Task: estimate the DFT-HSE06 result for Na4Li4HfTiO8 [P-1].
Answer: calculated energy gap 4.47 eV

Q: What does DFT (LDA) give for Sc2Te2ClBr [Cm] (remark: doubtful: it includes the strain energy of another functional's geometry)?
A: The E_form is -1.51 eV atom⁻¹.

Task: estimate the DFT-PBEsol result for Pt2TeSe6 [P-31m] (remark: doubtful: differences from other cells or methods may come from unequal k-meshes, smearings or other settings).
Answer: wavenumber of the lowest-lying optical phonon at the Brillouin zone centre (negative if imaginary) 46.69 1/cm

Task: estimate the rev-vdW-DF2 result for LiYO2 [P4/nmm].
Answer: me* 0.56 m_0

Task: estimate the MACE-MPA-0+D3(BJ) (machine-learned potential) result for B1 baria.
Answer: cell volume per atom 21.3 Å^3/atom

Q: What does DFT-PBEsol give for InGaS3 [P6_1]?
A: The cell volume per atom is 23.3 Å^3/atom.

Task: estimate the r2SCAN+rVV10 result for TaMoRu3Co3 [P-4m2] (remark: doubtful: it includes the strain energy of another functional's geometry).
Answer: E_form -0.01 eV atom⁻¹

Task: estimate the optB88-vdW result for InGaNSb [P3m1] (at 12 GPa).
Answer: N(E) within ~0.2 eV of EF 0.277 states/eV per atom

Task: estimate the DFT-PBEsol result for Zr2Mn3Al [R-3m] (at 5 GPa).
Answer: N(E) within ~0.2 eV of EF 0.992 states/eV per atom

Task: estimate the DFT-r2SCAN result for Cd3Mg2S3Te2 [I-4m2].
Answer: cell volume per atom 28.1 Å^3/atom

Q: What does DFT-PBEsol give for Cd8Se3Te5 [P3m1]?
A: The cell volume per atom is 31.6 Å^3/atom.

Task: estimate the PET-OMat-S (machine-learned potential) result for Pd5Ag2Te [I4mm].
Answer: bulk modulus B0 117 GPa

Task: estimate the optPBE-vdW result for KAlSe2 [I4/mcm].
Answer: elastic constant C33 87.86 GPa, elastic constant C44 15.44 GPa, Voigt-Reuss-Hill Poisson ratio ν_VRH 0.232, longitudinal wave speed cL in a polycrystal 3.768 km/s, speed of sound (shear waves, polycrystal) 2.227 km/s and elastic Debye temperature θD 245.3 K

Task: estimate the BLYP result for Ni3PdPt4Pb4 [I4mm] (-3% biaxial strain in the (100) plane).
Answer: calculated energy gap 0.00 eV

Task: estimate the LDA (VWN) result for Hf3Fe [Pnma] (remark: doubtful: it includes the strain energy of another functional's geometry).
Answer: total energy with respect to the Cmcm structure 15.31 meV atom⁻¹

Task: estimate the OFR2 result for TaCu2 [Fd-3m].
Answer: N(E) within ~0.2 eV of EF 1.805 states/eV per atom

Q: What does DFT-HSE06 give for Gd3S2F4 [I4/mmm]?
A: The N(E) within ~0.2 eV of EF is 0.163 states/eV per atom, the near-EF spin polarization is 54.64 % and the largest atomic spin magnetic moment is 7.030 μB.

Task: estimate the DFT-PBEsol result for LaCo2P [Cmmm].
Answer: N(E) within ~0.2 eV of EF 0.741 states/eV per atom, near-EF spin polarization 14.43 % and largest atomic spin magnetic moment 0.194 μB

Q: What does r2SCAN+D4 give for SiCl4 (silicon(IV) chloride) [I-43m] (at 0.5 GPa)?
A: The harmonic average of the effective mass of holes over crystal directions is 1.895 m_0.

Q: What does DFT-HSE06 give for SrCaAg2AsP [P-3m1] (-1.5% biaxial strain in the (0001) plane)?
A: The cell volume per atom is 22.5 Å^3/atom.

Task: estimate the OFR2 result for Au6In5Bi [R32] (+4.5% uniaxial strain along [1-100]).
Answer: calculated energy gap 0.00 eV

Q: What does DFT-HSE06 give for zinc-blende BeS [F-43m] (+2% biaxial strain in the (001) plane)?
A: The calculated smallest direct gap is 6.704 eV, the harmonic average of the effective mass of holes over crystal directions is 0.462 m_0, the E_strained − E_unstrained is 6.130 meV atom⁻¹ and the mean in-plane stress σ∥ (positive = tensile) is 3.397 GPa.

Q: What does DFT-PBEsol give for In2Al3As3Sb2 [Imm2] (+1% biaxial strain in the (001) plane)?
A: The cell volume per atom is 27.6 Å^3/atom.

Task: estimate the rev-vdW-DF2 result for Tl3AsSe3 (thallium arsenic selenide) [R3m] (+2.25% uniaxial strain along [1-100], other dimensions held).
Answer: E_strained − E_unstrained 1.254 meV atom⁻¹ and uniaxial stress (+ tensile, − compressive) 0.559 GPa

Q: What does DFT-r2SCAN give for Sc4LiAg3 [P4/mmm]?
A: The elastic constant C33 is 84.44 GPa, the elastic constant C44 is 39.69 GPa, the Voigt-Reuss-Hill Poisson ratio ν_VRH is 0.301, the longitudinal wave speed cL in a polycrystal is 4.503 km/s, the speed of sound (shear waves, polycrystal) is 2.403 km/s and the elastic Debye temperature θD is 293.6 K.

Q: What does DFT-r2SCAN give for AuCoS2 [P2/c]?
A: The elastic Debye temperature θD is 327.8 K.

Q: What does DFT-HSE06 give for CdZn3S3Te [R3m]?
A: The calculated smallest direct gap is 2.029 eV.

Task: estimate the r2SCAN+SOC result for Hf2MoMn3 [R-3m] (remark: doubtful).
Answer: N(E) within ~0.2 eV of EF 0.594 states/eV per atom, largest atomic spin magnetic moment 2.204 μB and magnitude of the largest atomic orbital magnetic moment 0.039 μB

Q: What does DFT-HSE06 give for Ga5PAs3Sb [Imm2]?
A: The calculated smallest direct gap is 1.077 eV and the harmonic average of the effective mass of holes over crystal directions is 0.145 m_0.

Task: estimate the SevenNet-0+D3(BJ) (machine-learned potential) result for ZnGa2AsPO7 [R3].
Answer: wavenumber of the lowest-lying optical phonon at the Brillouin zone centre (negative if imaginary) -87.32 1/cm

Task: estimate the DFT-HSE06 result for Cd6S2SeTe3 [P3m1].
Answer: calculated smallest direct gap 0.865 eV

Experimentally, Mo (Im-3m) has a volume of 15.59 Å³/atom (diffraction).
Task: estimate the PET-MAD-S 1.6 (machine-learned potential) result for body-centered cubic molybdenum.
Answer: cell volume per atom 15.8 Å^3/atom